Calculated properties

- cubic perovskite strontium titanate, ε_[111] = -0.8%, uniaxial: GGA-PBEsol calculated band gap 1.8 eV [measured: unstrained SrTiO3 (Pm-3m): band gap 3.2 eV (298 K)]
- anti-Ruddlesden-Popper Sr4P2O in I4/mmm: GGA-PBE lattice constant a 4.834 Å, lattice constant c 16.06 Å, density 3.792 g/cm³, mean distance to the nearest neighbour 2.709 Å [measured: a = 4.794 Å]